Simulation summary

* K3 Lu1 O6 (space group Cm, no. 8): HSE06 calculated VBM–CBM gap 4.55 eV
* As1 Cs2 F7 (space group R-3, no. 148): r2SCAN calculated VBM–CBM gap 4.85 eV
* Bi2 In1 Te4 Tl1 (space group R-3m, no. 166): HSE06 calculated VBM–CBM gap 0.19 eV
* Br3 Cs1 Sr1 (space group Cmcm, no. 63): HSE06 calculated VBM–CBM gap 5.78 eV
* C2H2NI (space group C2/m, no. 12): HSE06 calculated VBM–CBM gap 3.38 eV
* Co2 O6 Rb1 Te1 (space group R3, no. 146): HSE06 calculated VBM–CBM gap 1.70 eV
* Bi1 Li5 S4 (space group P2/c, no. 13): r2SCAN+rVV10 calculated VBM–CBM gap 2.75 eV
* As1 Ge2 P3 (space group Pnma, no. 62), start: r²SCAN: GW (G₀W₀@r2SCAN) calculated VBM–CBM gap 1.89 eV
* Cl4 K2 Pd1 (space group I4/mmm, no. 139): HSE06 calculated VBM–CBM gap 3.22 eV; vs experiment: Cl4 K2 Pd1 (P4/mmm): optical gap 1.83 eV (single crystal, 8 K, optical absorption)
* B3 I1 S3 Se2 (space group P21/m, no. 11): HSE06 calculated VBM–CBM gap 1.75 eV
* NaY2InS4 (space group P2/m): HSEsol calculated VBM–CBM gap 1.15 eV
* O6 Rb1 V3 (space group P21/m, no. 11): r2SCAN+U calculated VBM–CBM gap 0.50 eV
* C1 N1 O1 Tl1 (space group Ima2, no. 46): HSE06 calculated VBM–CBM gap 3.41 eV
* Gd1 H1 Te1 (space group P-6m2, no. 187): r2SCAN calculated VBM–CBM gap 1.97 eV
* Ga1 Li5 Se4 (space group I-42m, no. 121): HSEsol calculated VBM–CBM gap 3.73 eV; vs experiment: Ga1 Li5 Se4 (monoclinic Li5GaS4-type, P21/m): band gap 3.2 eV (powder, diffuse reflectance spectroscopy)
* Lu2Hf3O9 (space group Cm): HSE06 calculated VBM–CBM gap 5.43 eV
* CsPbBr3 (space group P4/mbm): HSEsol calculated VBM–CBM gap 2.26 eV
* Ba1 In2 Te4 (space group Cccm, no. 66): HSEsol calculated VBM–CBM gap 1.66 eV
* PdCuSn (space group F-43m): r2SCAN calculated VBM–CBM gap 0.00 eV
* F6 K2 Li1 Sc1 (space group P-3m1, no. 164): HSE06 calculated VBM–CBM gap 8.88 eV
* Br2 Cl1 Cr1 Cs1 (space group P4/mbm, no. 127): r2SCAN+U+rVV10 calculated VBM–CBM gap 1.20 eV
* As3 Li15 Sb2 (space group C2/m, no. 12): r2SCANh calculated VBM–CBM gap 1.74 eV
* I9 K2 Ta3 (space group C2/m, no. 12): HSE06 calculated VBM–CBM gap 1.62 eV
* Ag1 I6 Li1 Pd1 (space group C2/c, no. 15): HSE06 calculated VBM–CBM gap 0.53 eV
* Cs2 Mn1 O7 P2 (space group Cm, no. 8): HSE06 calculated VBM–CBM gap 4.55 eV
* F6 Ge1 Mg1 (space group Pna21, no. 33): r2SCAN calculated VBM–CBM gap 6.95 eV
* B6 Y1 (space group Pm-3m, no. 221): r2SCAN calculated VBM–CBM gap 0.00 eV
* I10 Ni1 Y6 (space group P-1, no. 2): HSE06 calculated VBM–CBM gap 0.87 eV
* Cr1 H2 O4 Sc1 (space group Cc, no. 9): HSE06 calculated VBM–CBM gap 4.47 eV
* Br2 Cs2 O4 Os1 (space group R3m, no. 160): HSE06 calculated VBM–CBM gap 2.07 eV
* Ca1 Ni2 Pb1 (space group P4mm, no. 99): r2SCAN calculated VBM–CBM gap 0.00 eV
* Br6 Cs1 Ta1 (space group F-43m, no. 216): HSE06 calculated VBM–CBM gap 2.86 eV